First-principles data

At the r2SCAN level, YAlS3 (R-3) shows a modulus of elasticity in shear of 36.1 GPa, a Young's modulus E of 95.3 GPa, a Poisson ratio (ν) of 0.32, a density of 3.33 g/cm3, a K of 87.3 GPa and a universal elastic anisotropy (A_U) of 0.98.
At the r2SCAN level, Ca2TaIr4Ge3 (P-4m2) shows a modulus of elasticity in shear of 53.4 GPa, a Young's modulus E of 143 GPa, a Poisson ratio (ν) of 0.34, a density of 11.3 g/cm3, a K of 147 GPa and a universal elastic anisotropy (A_U) of 0.46.
According to r2SCAN, FeP3 (P-1) has a modulus of elasticity in shear of 135 GPa, a Young's modulus E of 313 GPa, a Poisson ratio (ν) of 0.16, a density of 4.50 g/cm3, a K of 152 GPa and a universal elastic anisotropy (A_U) of 0.23.
According to r2SCAN, LaIr2P2 (P4/nmm) has a modulus of elasticity in shear of 91.1 GPa, a Young's modulus E of 235 GPa, a Poisson ratio (ν) of 0.29, a density of 11.4 g/cm3, a K of 185 GPa and a universal elastic anisotropy (A_U) of 0.08.
According to r²SCAN+rVV10, Tl2SeBr2Cl4 (I4/m) has a modulus of elasticity in shear of 9.3 GPa, a Young's modulus E of 24.6 GPa, a Poisson ratio (ν) of 0.32, a density of 5.30 g/cm3, a K of 22.6 GPa and a universal elastic anisotropy (A_U) of 0.70.
According to r2SCAN, Sr5Ga2Sb (I4/mcm) has a modulus of elasticity in shear of 18.9 GPa, a Young's modulus E of 46.5 GPa, a Poisson ratio (ν) of 0.23, a density of 4.14 g/cm3, a K of 28.7 GPa and a universal elastic anisotropy (A_U) of 0.61.
According to r²SCAN+rVV10, Pt3Bi4Te2 (P31m) has a modulus of elasticity in shear of 20.1 GPa, a Young's modulus E of 53.5 GPa, a Poisson ratio (ν) of 0.33, a density of 11.8 g/cm3, a K of 52.1 GPa and a universal elastic anisotropy (A_U) of 1.2.
At the r2SCAN level, Cu3Au-type PdCu3 shows a modulus of elasticity in shear of 52.2 GPa, a Young's modulus E of 142 GPa, a Poisson ratio (ν) of 0.36, a density of 9.96 g/cm3, a K of 169 GPa and a universal elastic anisotropy (A_U) of 1.4.
At the r²SCAN+rVV10 level, C4H2N5O6Rb (Pc) shows a modulus of elasticity in shear of 10.1 GPa, a Young's modulus E of 26.5 GPa, a Poisson ratio (ν) of 0.31, a density of 2.37 g/cm3, a K of 20.8 GPa and a universal elastic anisotropy (A_U) of 2.3.
According to r2SCAN, VMnAl (I4mm) has a modulus of elasticity in shear of 91.1 GPa, a Young's modulus E of 211 GPa, a Poisson ratio (ν) of 0.16, a density of 5.28 g/cm3, a K of 103 GPa and a universal elastic anisotropy (A_U) of 0.48.
At the r2SCAN level, BaZnGa3 (I-4m2) shows a modulus of elasticity in shear of 35.0 GPa, a Young's modulus E of 86.4 GPa, a Poisson ratio (ν) of 0.23, a density of 6.21 g/cm3, a K of 53.8 GPa and a universal elastic anisotropy (A_U) of 0.31.
At the r²SCAN+U level, Li2VF6 (P42/mnm) shows a modulus of elasticity in shear of 33.9 GPa, a Young's modulus E of 84.9 GPa, a Poisson ratio (ν) of 0.25, a density of 3.19 g/cm3, a K of 57.3 GPa and a universal elastic anisotropy (A_U) of 0.27.
At the r²SCAN+U level, CaMn3V4O12 (C2/m) shows a modulus of elasticity in shear of 102 GPa, a Young's modulus E of 264 GPa, a Poisson ratio (ν) of 0.29, a density of 4.91 g/cm3, a K of 210 GPa and a universal elastic anisotropy (A_U) of 0.06.
According to r²SCAN+U, pyrochlore Mn2Sc2O7 has a modulus of elasticity in shear of 132 GPa, a Young's modulus E of 332 GPa, a Poisson ratio (ν) of 0.25, a density of 4.70 g/cm3, a K of 225 GPa and a universal elastic anisotropy (A_U) of 0.05.
According to r²SCAN+rVV10, Ba2SnBiP (P21/m) has a modulus of elasticity in shear of 6.5 GPa, a Young's modulus E of 18.0 GPa, a Poisson ratio (ν) of 0.39, a density of 5.52 g/cm3, a K of 27.6 GPa and a universal elastic anisotropy (A_U) of 4.8.
At the r2SCAN level, K3Cu3As2 (R-3m) shows a modulus of elasticity in shear of 13.0 GPa, a Young's modulus E of 33.6 GPa, a Poisson ratio (ν) of 0.30, a density of 3.89 g/cm3, a K of 27.2 GPa and a universal elastic anisotropy (A_U) of 3.0.
According to r2SCAN, calcium oxide (P63/mmc) has a modulus of elasticity in shear of 36.1 GPa, a Young's modulus E of 96.1 GPa, a Poisson ratio (ν) of 0.33, a density of 2.84 g/cm3, a K of 93.6 GPa and a universal elastic anisotropy (A_U) of 3.5. In experiments on CaO (Fm-3m), the Young's modulus is 200 GPa (ceramic), the Poisson's ratio is 0.21 (polycrystal, 298 K) and the bulk modulus is 105.9 GPa (polycrystal, 298 K, adiabatic). In experiments on CaO (lime, Fm-3m), the shear modulus is 81.2 GPa (298 K, isotropic average). In experiments on CaO (lime, cubic, Fm-3m), the density is 3.4 g/cm³.
According to r2SCAN, Mg2IrSb (P63/mmc) has a modulus of elasticity in shear of 42.9 GPa, a Young's modulus E of 113 GPa, a Poisson ratio (ν) of 0.32, a density of 7.92 g/cm3, a K of 102 GPa and a universal elastic anisotropy (A_U) of 1.3.
At the r2SCAN level, Sr2RhIrGa4 (Amm2) shows a modulus of elasticity in shear of 30.4 GPa, a Young's modulus E of 78.8 GPa, a Poisson ratio (ν) of 0.29, a density of 7.28 g/cm3, a K of 60.7 GPa and a universal elastic anisotropy (A_U) of 1.1.
At the r2SCAN level, Sc4OsCl4 (C2/c) shows a modulus of elasticity in shear of 30.3 GPa, a Young's modulus E of 76.5 GPa, a Poisson ratio (ν) of 0.26, a density of 4.30 g/cm3, a K of 52.9 GPa and a universal elastic anisotropy (A_U) of 0.78.
At the r2SCAN level, TbIr2Ge2 (P4/nmm) shows a modulus of elasticity in shear of 53.1 GPa, a Young's modulus E of 145 GPa, a Poisson ratio (ν) of 0.36, a density of 12.9 g/cm3, a K of 177 GPa and a universal elastic anisotropy (A_U) of 0.02.
According to r2SCAN, Ca2YIn9 (P4/mmm) has a modulus of elasticity in shear of 26.3 GPa, a Young's modulus E of 66.7 GPa, a Poisson ratio (ν) of 0.27, a density of 6.59 g/cm3, a K of 47.4 GPa and a universal elastic anisotropy (A_U) of 0.08.
According to r2SCAN, Ba4Mg3In2 (C2/m) has a modulus of elasticity in shear of 10.0 GPa, a Young's modulus E of 25.1 GPa, a Poisson ratio (ν) of 0.26, a density of 4.02 g/cm3, a K of 16.3 GPa and a universal elastic anisotropy (A_U) of 1.1.
According to r²SCAN+rVV10, Al2Sn2Se5 (C2/m) has a modulus of elasticity in shear of 10.4 GPa, a Young's modulus E of 28.0 GPa, a Poisson ratio (ν) of 0.34, a density of 4.35 g/cm3, a K of 27.9 GPa and a universal elastic anisotropy (A_U) of 1.9.
At the r2SCAN level, ScRhCuAu (Pmmm) shows a modulus of elasticity in shear of 68.9 GPa, a Young's modulus E of 181 GPa, a Poisson ratio (ν) of 0.31, a density of 11.1 g/cm3, a K of 161 GPa and a universal elastic anisotropy (A_U) of 0.33.
At the r2SCAN level, ScAg4 (I4/m) shows a modulus of elasticity in shear of 39.5 GPa, a Young's modulus E of 105 GPa, a Poisson ratio (ν) of 0.33, a density of 8.92 g/cm3, a K of 103 GPa and a universal elastic anisotropy (A_U) of 1.5.
According to r2SCAN, Eu3(BO3)2 (C2/c) has a modulus of elasticity in shear of 34.5 GPa, a Young's modulus E of 91.4 GPa, a Poisson ratio (ν) of 0.32, a density of 6.43 g/cm3, a K of 75.1 GPa and a universal elastic anisotropy (A_U) of 0.96. In the lab, Eu3(BO3)2 (rhombohedral, R-3c) shows a density of 6.31 g/cm³ (single crystal).
At the r2SCAN level, ThOs2B2 (Fddd) shows a modulus of elasticity in shear of 61.7 GPa, a Young's modulus E of 169 GPa, a Poisson ratio (ν) of 0.37, a density of 13.9 g/cm3, a K of 222 GPa and a universal elastic anisotropy (A_U) of 1.1.
According to r2SCAN, Y2RhPd3Ga4 (P-4m2) has a modulus of elasticity in shear of 24.4 GPa, a Young's modulus E of 68.7 GPa, a Poisson ratio (ν) of 0.41, a density of 8.06 g/cm3, a K of 125 GPa and a universal elastic anisotropy (A_U) of 2.2.
At the r2SCAN level, X1-LSO shows a modulus of elasticity in shear of 56.9 GPa, a Young's modulus E of 148 GPa, a Poisson ratio (ν) of 0.30, a density of 7.83 g/cm3, a K of 105 GPa and a universal elastic anisotropy (A_U) of 3.3. Experiment gives Lu2SiO5 (C2/c) a shear modulus of 71 GPa (polycrystal, 295 K, impulse excitation), a Young's modulus of 176 GPa (polycrystal, 295 K, impulse excitation), a Poisson's ratio of 0.24 (polycrystal, 295 K, impulse excitation), a density of 7.4 g/cm³ (298 K, Ce-activated) and a bulk modulus of 135 GPa.
At the r2SCAN level, BaTb2ZnO5 (Pnma) shows a modulus of elasticity in shear of 67.4 GPa, a Young's modulus E of 174 GPa, a Poisson ratio (ν) of 0.29, a density of 7.94 g/cm3, a K of 139 GPa and a universal elastic anisotropy (A_U) of 0.64.
At the r2SCAN level, Sr2In5Sn4 (C2/m) shows a modulus of elasticity in shear of 12.1 GPa, a Young's modulus E of 32.9 GPa, a Poisson ratio (ν) of 0.36, a density of 6.27 g/cm3, a K of 40.2 GPa and a universal elastic anisotropy (A_U) of 0.80.